{"compound": "Sr2SeS", "space_group": "P4/mmm", "method": "DFT (r2SCAN)", "calculated minimum direct band gap [eV]": 2.758}
{"compound": "monoclinic Ge2BiSbTe5", "space_group": "#8", "system": "(010) surface, slab thickness = 9.3 Å", "method": "hybrid DFT (HSE06)", "remark": "doubtful: the k-mesh, or the interpolation on it, may be too coarse", "calculated minimum direct band gap [eV]": 0.452}
{"compound": "vacancy-ordered double perovskite Rb2TeCl6", "space_group": "Fm-3m", "method": "DFT (LDA)", "calculated minimum direct band gap [eV]": 2.702}
{"compound": "rhombohedral In5PAs4", "space_group": "#160", "system": "(11-20) surface, slab thickness = 4.3 Å", "method": "DFT-PBEsol", "calculated minimum direct band gap [eV]": 1.607}
{"compound": "vacancy-ordered double perovskite Rb2SnCl6", "system": "(111) surface, slab thickness = 11.7 Å", "method": "PBE0@PBE", "calculated minimum direct band gap [eV]": 4.848, "experiment": "bulk Rb2SnCl6 (Fm-3m): optical gap 4.42 eV (powder, diffuse reflectance)"}
{"compound": "brookite TiO2", "space_group": "#61", "method": "hybrid DFT (HSE06)", "calculated minimum direct band gap [eV]": 3.807, "experiment": "band gap 3.2 eV (brookite)"}
{"compound": "α-ThSiO4", "method": "hybrid DFT (HSE06)", "calculated minimum direct band gap [eV]": 7.077}
{"compound": "3C-SiC", "space_group": "#216", "system": "(110) surface, H-capped slab of thickness 10.8 Å", "method": "DFT (r2SCAN)", "calculated minimum direct band gap [eV]": 2.309, "experiment": "bulk SiC (3C, F-43m): smallest direct gap 6.0 eV (298 K)"}
{"compound": "hexagonal InS", "space_group": "#187", "method": "PBE+D4", "calculated minimum direct band gap [eV]": 0.770, "experiment": "InS (orthorhombic, Pnnm): smallest direct gap 2.58 eV (single crystal, 10 K, optical absorption)"}
{"compound": "orthorhombic GeSiO4", "space_group": "#65", "system": "(010) surface, slab thickness = 6.1 Å", "method": "HSE06@PBE", "calculated minimum direct band gap [eV]": 4.372}
{"compound": "rock-salt ZnO", "space_group": "Fm-3m", "system": "(001) surface, 6.5 Å film", "method": "DFT (LDA)", "calculated minimum direct band gap [eV]": 2.007, "experiment": "bulk ZnO (P63mc): band gap 3.2 eV (300 K)"}
{"compound": "orthorhombic Al2CO", "space_group": "#46", "method": "DFT (r2SCAN)", "calculated minimum direct band gap [eV]": 0.236}
{"compound": "orthorhombic Ge4SSe3", "space_group": "#26", "method": "rev-vdW-DF2", "calculated minimum direct band gap [eV]": 0.798}
{"compound": "Pb2SeTe", "space_group": "P4mm", "system": "(110) surface, 12.7 Å film", "method": "DFT (r2SCAN)", "calculated minimum direct band gap [eV]": 1.103, "experiment": "bulk PbSe0.5Te0.5 (alloy, Fm-3m): band gap 0.3 eV (300 K, optical gap)"}
{"compound": "monoclinic Zn4S3Se", "space_group": "#8", "system": "(010) surface, slab thickness = 7.7 Å", "method": "PBE0@PBE", "calculated minimum direct band gap [eV]": 4.438}
{"compound": "wurtzite GaAs", "system": "(11-20) surface, slab thickness = 10.2 Å", "method": "RPBE", "calculated minimum direct band gap [eV]": 1.425, "experiment": "bulk GaAs (cubic, F-43m): band gap 1.4 eV (298 K)"}
{"compound": "hexagonal NaSnP", "space_group": "#186", "system": "(11-20) surface, slab thickness = 3.8 Å", "method": "DFT (LDA)", "calculated minimum direct band gap [eV]": 0.717}
{"compound": "trigonal MgCdS2", "space_group": "#156", "system": "(11-20) surface, slab thickness = 4.1 Å", "method": "GLLB-SC", "calculated minimum direct band gap [eV]": 5.358}
{"compound": "r-BN", "system": "ultrathin sheet, number of layers: 4", "method": "HSE06@PBE", "calculated minimum direct band gap [eV]": 5.650, "experiment": "BN (hexagonal (layered), P63/mmc): smallest direct gap 6.42 eV (film, 300 K, photocurrent excitation spectroscopy)"}
{"compound": "β-Mg2Si", "system": "(111) surface, slab thickness = 11.0 Å", "method": "HSE06@PBE", "calculated minimum direct band gap [eV]": 1.845, "experiment": "bulk Mg2Si (Fm-3m): smallest direct gap 2.17 eV"}
{"compound": "orthorhombic TaVO5", "space_group": "#31", "system": "(100) surface, slab thickness = 5.6 Å", "method": "HSEsol", "calculated minimum direct band gap [eV]": 3.185}
{"compound": "3R-WS2", "method": "DFT (LDA)", "calculated minimum direct band gap [eV]": 1.905, "experiment": "smallest direct gap 2.06 eV (3R, 77 K, A exciton transition energy, exciton binding not added)"}
{"compound": "orthorhombic Pb2SnSeTe2", "space_group": "#44", "system": "(100) surface, slab thickness = 6.7 Å", "method": "DFT (r2SCAN)", "remark": "doubtful: the gap is so narrow that the bands may be crossed or inverted", "calculated minimum direct band gap [eV]": 0.051}
{"compound": "rhombohedral In2O3", "system": "(0001) surface, slab thickness = 7.3 Å", "method": "hybrid DFT (HSE06)", "calculated minimum direct band gap [eV]": 3.081, "experiment": "In2O3 (Ia-3): optical gap 3.75 eV (direct, undoped)"}